First-principles data

* ordered Ga₀.₇₅Al₀.₂₅Sb (Fmm2): SevenNet-l3i5 (machine-learned potential) atomic volume 29.7 Å³/atom
* ZrTiSi2 (Pmn21), -0.5% biaxial strain in the (001) plane: LDA computed bandgap 0.00 eV
* Co (Im-3m): MEAM (force field) atomic volume 11.1 Å³/atom [measured: Co (Fm-3m): volume 11.13 Å³/atom (291 K, diffraction)]
* Y2GaAlO6 (P-6m2): SevenNet-l3i5 (machine-learned potential) G_VRH 71.66 GPa, VRH-averaged elastic modulus E 188.0 GPa, elastic stiffness c11 231.9 GPa, elastic stiffness c12 114.5 GPa, elastic stiffness c13 141.8 GPa, elastic stiffness c33 243.8 GPa
* TaVCN (R3m): rVV10 density of states within about 0.2 eV of the Fermi energy 0.426 states/eV per atom, mean Fermi speed 4.607 10⁵ m/s
* AsTaS₄ (Cmmm): PBEsol atomic volume 20.6 Å³/atom
* PbRuO₄ (Cmmm), at 4 GPa: PBE density of states within about 0.4 eV of the Fermi energy 0.368 states/eV per atom, maximum site-projected spin moment 1.340 Bohr magnetons
* LiNiP₃O₉ (R3): MACE-MPA-0 (machine-learned potential) atomic volume 14.4 Å³/atom